Calculated properties

crystal & symmetry & case & theory & computed bandgap [eV] & observed \\
\hline
2H-InCuO₂ & P6₃/mmc & - & GW (G0W0 from r2SCAN) & 1.78 & - \\
monoclinic WCuYb₂O₆ & C2/m & - & HSE & 0.14 & - \\
orthorhombic Ag₂GeS₃ & Cmc2₁ & on the r2SCAN structure & G0W0 from PBE & 1.69 & optical gap = 2.04 eV (extrapolated as for an indirect gap, at an unstated temperature, by diffuse reflectance, on a polycrystalline sample) \\
monoclinic TiCu₃O₄ & C2/m & - & HSE & 2.15 & TiCu3O4 (phase not stated): optical gap = 2.15 eV (powder, Tauc plot with exponent 1/2, UV-Vis DRS Tauc plot) \\
cubic ScPtRa₂O₆ & Fm3̄m & - & HSE & 0.38 & - \\
KCr4O8 & I4/m & - & HSE & 0.82 & - \\
trigonal Am₂RbCl₆ & P3̄1m & - & HSE & 0.21 & - \\
AgCs₂SbCl₆ double perovskite & - & on the r2SCAN+rVV10 structure & G0W0 from r2SCAN, plus r2SCAN's shift by spin-orbit coupling & 2.90 & - \\
BiSbTeSe2 & R3m & - & PBE0 & 1.50 & BiSbTeSe2 (tetradymite solid solution, R-3m): band gap = 0.3 eV (77 K, scanning tunneling spectroscopy) \\
TlPu2S6 & Immm & - & HSE & 0.27 & - \\
monoclinic V₂CaO₆ & C2/m & on the r2SCAN structure & G0W0 from PBE & 4.90 & - \\
monoclinic Nb₂CuTl₃Se₁₂ & P2₁/c & on the r2SCAN+rVV10 structure & G0W0 from r2SCAN, plus r2SCAN's shift by spin-orbit coupling & 1.70 & - \\
CaCrAlO₄ & Pnma & random-alloy phase & HSE & 4.90 & - \\
monoclinic VLaO₄ & P2₁/c & on the r2SCAN structure & G0W0 from PBE & 5.48 & band gap = 3.5 eV (monoclinic monazite, powder) \\
orthorhombic FeS & Cmme & - & HSE & 2.02 & FeS (P-62c): band gap = 0.1 eV (p-type) \\
monoclinic V₂NaK₃Cl₉ & C2/m & - & HSE & 0.54 & - \\